NbSiC₂ (space group R3m)
functional: PET-MAD-S 1.6 (machine-learned potential)
bulk modulus: 198 GPa

Al4As3Sb (space group Cm), -0.5% biaxial strain in the (010) plane
functional: DFT-PBEsol
conduction-band effective mass: 0.11 m₀

ordered GaSe₀.₈₇₅S₀.₁₂₅ (space group P3m1)
functional: PBE0@PBE
theoretical minimum vertical band gap: 2.151 eV

TaSbO₅ (space group I4mm), at 2.5 GPa
functional: DFT-PBE
conduction-band effective mass: 0.90 m₀

CaZn2Cu3 (space group Cmmm), -3% uniaxial strain along [100]
functional: revPBE
remark: doubtful: the k-mesh, or the interpolation on it, may be too coarse
DOS near E_F (about ±0.2 eV): 0.466 states/eV per atom

GaLi₂ (space group P6̄2m)
functional: rSCAN
cell volume per atom: 16.1 Å³/atom
measured: GaLi2 (Cmcm): volume = 15.83 Å³/atom (diffraction)

double perovskite Pb₂MgTeO₆ (space group Fm3̄m), -0.5% biaxial strain in the (001) plane
functional: DFT-PBE
theoretical bandgap energy: 2.26 eV

rock-salt LaAs (space group Fm-3m), -1.2% biaxial strain in the (001) plane
functional: DFT-PBE
remark: without LO-TO splitting
ω_max(Γ): 134 cm-1

ordered Ta₀.₅Nb₀.₅P (space group Pmm2)
functional: MS2
remark: doubtful
Fermi velocity averaged over the Fermi surface: 3.558 10⁵ m/s

Pd₆GeSi₂ (space group P6̄)
functional: SCAN
E_f: -0.73 eV/atom

Se₅S (space group P1), +2% uniaxial strain along [001], other dimensions held
functional: r2SCAN+D3(BJ)
total energy per atom referenced to zero strain: 1.931 meV/atom
axial stress under uniaxial loading (tensile positive): 1.216 GPa

AlBiHgTe₄ (space group I4̄)
functional: PET-OMAD-S (machine-learned potential)
remark: without LO-TO splitting
ω_max(Γ): 303 cm-1

B₂NP (space group P4̄m2), Pm order with 67% unlike pairs
functional: PET-OMat-S (machine-learned potential)
energy relative to the R3m ordering: -10.40 meV/atom

ordered Ta₀.₅Nb₀.₅Te₂ (space group P6̄m2), at 4 GPa
functional: DFT (LDA)
DOS near E_F (about ±0.2 eV): 0.971 states/eV per atom

W2MoO9 (space group P-3m1)
functional: DFT-r2SCAN
theoretical minimum vertical band gap: 0.840 eV

WAs (space group I41md), on the lattice of TaAs
functional: DFT-PBEsol
bulk modulus: 164 GPa

LiNiLa (space group P6̄2m), -3.6% uniaxial strain along [0001], other dimensions held
functional: DFT-PBE
average nearest-neighbor distance ⟨d_NN⟩: 2.766 Å
d_min(La–first shell): 2.947 Å
longest La–neighbour distance in the first coordination sphere: 3.284 Å

Cd₂Pt₂VCr (space group R3m)
functional: PET-OMat-S (machine-learned potential)
remark: not the ground state
bulk modulus: 104 GPa

CoCa₂O₃F (space group Cmme)
functional: PBE+U
E_f: -2.75 eV/atom

RuMo2Al (space group Fm-3m)
functional: DFT (LDA)
DOS near E_F (about ±0.2 eV): 1.208 states/eV per atom
Fermi velocity averaged over the Fermi surface: 3.518 10⁵ m/s

Fe₆ZrSi₆ (space group P6/mmm)
functional: DFT-PBEsol
magnetic moment per atom: 0.00 μB/atom

CoMnP₂O₇ (space group C2)
functional: PBE+U
magnetic moment per atom: 0.00 μB/atom

HfZrNbN3 (space group Imm2)
functional: DFT-PBEsol
E_f: -1.74 eV/atom

Mo₃Nb₂Hf₃N₈ (space group Pm), +1.5% uniaxial strain along [100]
functional: PET-OMat-S (machine-learned potential)
total energy per atom referenced to zero strain: 2.307 meV/atom
axial stress under uniaxial loading (tensile positive): 4.405 GPa